Simulation summary

[rVV10] alpha-K2Hg3Sn2S8: a-axis length = 19.785 Å, lattice constant b = 9.981 Å, unit-cell parameter c = 8.487 Å [expt.: a = 19.563, b = 9.853, c = 8.467 Å (single crystal, single-crystal X-ray diffraction, on the paper's own axes)]
[BLYP] corundum-type Cr2O3 (remark: in its own antiferromagnetic order): magnetic moment per atom = 0.0 μB/atom
[rev-vdW-DF2] cubic RbBH4 (F-43m): C33 = 37.1 GPa, C44 = 5.3 GPa, C66 = 5.3 GPa
[HSE06+D3] chalcopyrite MnGeAs2: computed band gap Eg = 1.7 eV
[r2SCAN0] inverse spinel Fe2TiO4 (Imma): spin magnetic moment μS on the iron atom = 3.48 μB [expt.: Fe2TiO4 (phase not stated): ordered moment 4.2 μB (for Fe, 4.2 K)]
[r2SCAN+rVV10] CaZn2 (Imma): mean atomic volume = 20 A^3/atom
[optB86b-vdW] orthorhombic I (Cmce): a-axis length = 7.321 Å, lattice constant b = 4.515 Å, unit-cell parameter c = 9.687 Å [expt.: a = 7.258, b = 4.783, c = 9.824 Å (293 K, selected crystallographic value, on the paper's own axes)]
[BLYP] m-ZrO2: a-axis length = 5.245 Å, lattice constant b = 5.272 Å, unit-cell parameter c = 5.450 Å, lattice angle β = 99.60 degrees [expt.: a = 5.148, b = 5.203, c = 5.316 Å (on the paper's own axes)]
[B3LYP] NaCeP2Se6 (P2_1/c), structure relaxed with r2SCAN+rVV10: computed band gap Eg = 3.3 eV
[B3LYP] Ti2AlN (P63/mmc): a-axis length = 2.994 Å, unit-cell parameter c = 13.598 Å [expt.: a = 2.98, c = 13.61 Å (MAX phase)]
[r2SCAN+rVV10] δ-TaN (Fm-3m): E_coh = 7.61 eV per atom [expt.: TaN (hexagonal, P-62m): cohesive energy 7.8 eV per atom (atomization enthalpy at 298 K, thermochemical cycle)]
[r2SCAN+D4] pyrite-type ZnS2: formation energy from the elements = -0.5 eV per atom
[BLYP] rutile-type MnF2: a-axis length = 4.979 Å, unit-cell parameter c = 3.339 Å [expt.: a = 4.88 Å (rutile, X-ray diffraction)]
[HSE] hexagonal MnPtGa (P6_3/mmc): magnetic moment per atom = 1.5 μB/atom [expt.: saturation moment per atom 1.05 μB (Ni2In type, powder, magnetometry)]
[DFT-LDA] La4Ni3O10 (Cmce): a-axis length = 5.313 Å, lattice constant b = 27.234 Å, unit-cell parameter c = 5.324 Å [expt.: a = 5.413, b = 27.96, c = 5.462 Å (diffraction, on the paper's own axes)]
[r2SCANh] LiYF4 (I4_1/a): mean atomic volume = 12 A^3/atom [expt.: volume 11.93 Å³/atom (diffraction)]